Simulation summary

Experiment gives CdS (P63mc) a formation enthalpy of -162 kJ/mol (α (hexagonal), 298 K). At the LDA level, wurtzite CdS [P63mc] shows an E_form of -0.63 eV atom⁻¹.

According to LC-ωPBE, antifluorite K2Te (geometry: r2SCAN-rVV10) has a theoretical energy gap of 7.46 eV.

As measured, SeSr (Fm-3m) has a zone-centre TO phonon of 141 cm⁻¹. According to r²SCAN+D4, B1 SeSr (remark: without LO-TO splitting) has a highest optical phonon frequency at Γ of 138 cm-1.

Experiment gives Mg2Ge (Fm-3m) a C44 of 46.5 GPa. According to BEEF-vdW, antifluorite Mg2Ge [Fm-3m] has an elastic stiffness coefficient c33 of 107 GPa, an elastic stiffness coefficient c44 of 42.9 GPa and an elastic stiffness coefficient c66 of 42.9 GPa.

When S2Th (Pnma) is measured, a = 7.267, b = 4.273, c = 8.615 Å (diffraction, on the paper's own axes). At the r²SCAN+rVV10 level, PbCl2-type S2Th [Pnma] shows an a of 7.265 Å, a lattice constant b of 4.285 Å and a length of lattice vector c of 8.623 Å.

At the vdW-DF-cx level, IrSnZr [P-62c] shows an E_form of -0.78 eV atom⁻¹.

In experiments on ClOV (Pmmn), the ordered moment is 1.3 μB (for V, 2 K, neutron powder diffraction). According to optB88-vdW, ClOV [Pmmn] has a V spin magnetic moment m_s of 1.47 μ_B.

Experimentally, Cr2O4Si (Fddd) has a volume of 10.89 Å³/atom (diffraction). At the HSEsol level, Cr2O4Si [Fddd] shows an average volume per atom of 10.7 Å³/atom.

At the r²SCAN0 level, Bi3FeMo2O12 [C2/c] shows an E_form of -1.75 eV atom⁻¹.

As measured, ZrSiO4 (I41/amd) has a shear modulus of 108.92 GPa (zircon, single crystal, 298 K, Hill average from single-crystal elastic constants, ultrasonic pulse), a Young's modulus of 195 GPa (zircon, 298 K), a Poisson's ratio of 0.25 (zircon, 298 K), a C11 of 431.4 GPa (zircon, 293 K, resonant ultrasound spectroscopy), a C12 of 68.1 GPa (single crystal, 295 K, adiabatic) and a C13 of 149 GPa (zircon, single crystal, 298 K, nonmetamict). At the LDA level, ZrSiO4 [I41/amd] shows an isotropic shear modulus of 107 GPa, an aggregate Young's modulus of 278 GPa, an isotropic Poisson ratio ν of 0.304, an elastic stiffness coefficient c11 of 437 GPa, an elastic stiffness coefficient c12 of 74.4 GPa and an elastic stiffness coefficient c13 of 157 GPa.

At the r²SCAN level, NaO10Te4Y [P42/nbc] shows a theoretical lowest direct bandgap of 3.74 eV.

According to r²SCAN+D4, orthorhombic Br3CsPb [Pnma] has an elastic stiffness coefficient c33 of 20.1 GPa, an elastic stiffness coefficient c44 of 6.1 GPa and an elastic stiffness coefficient c66 of 7.2 GPa.

Experiment gives Cs3Sb2I9 (P-3m1) a volume of 46.04 Å³/atom (diffraction). According to MS2, Cs3Sb2I9 [P-3m1] has an average volume per atom of 47.2 Å³/atom.

At the r²SCAN+D4 level, Fe2O9Se3 [P63/m] shows a theoretical energy gap of 2.00 eV.

Measurements on Hg3K2S8Sn2 (Aea2) find a band gap of 2.39 eV (α, orthorhombic). According to G0W0@r²SCAN, Hg3K2S8Sn2 [Aea2] (geometry: r2SCAN-rVV10) has a theoretical energy gap of 2.51 eV.

Experiment gives CdLiP (F-43m) a = 6.089 Å (powder X-ray diffraction). At the r²SCAN+rVV10 level, half-Heusler CdLiP shows an a of 6.068 Å.

At the r²SCAN+D4 level, PtTe [R-3m] shows an E_form of -0.38 eV atom⁻¹.

Experimentally, CdSe4SnTl2 (I-42m) has a = 8.048, c = 6.857 Å (X-ray diffraction). At the vdW-DF3-opt2 level, CdSe4SnTl2 [I-42m] shows an a of 8.043 Å and a length of lattice vector c of 6.904 Å.

According to HSE, CuHgO6Se2 [P21/c] has a Cu spin magnetic moment m_s of 0.75 μ_B.

At the r²SCAN+rVV10 level, spinel Co3O4 (remark: the highest of several; with HSE06's ε∞) shows a longitudinal-optical (LO) phonon frequency at the Brillouin zone center of 718 cm-1.

In the lab, Al3B4O12Y (R32) shows a volume of 9.02 Å³/atom (diffraction). At the LAK level, YAB (Al3B4O12Y) shows an average volume per atom of 9.1 Å³/atom.

At the RPBE level, Ge3Sc5 [P63/mcm] shows an E_form of -0.81 eV atom⁻¹.

In the lab, CdSe (P63mc) shows a bulk modulus of 53 GPa. At the HSE level, wurtzite CdSe [P63mc] shows a bulk modulus B_0 of 50 GPa.

In experiments on CaO4W (I41/a), the bulk modulus is 76.5 GPa (scheelite, single crystal, 298 K, adiabatic). According to r²SCAN, scheelite-type CaO4W has a bulk modulus B_0 of 84 GPa.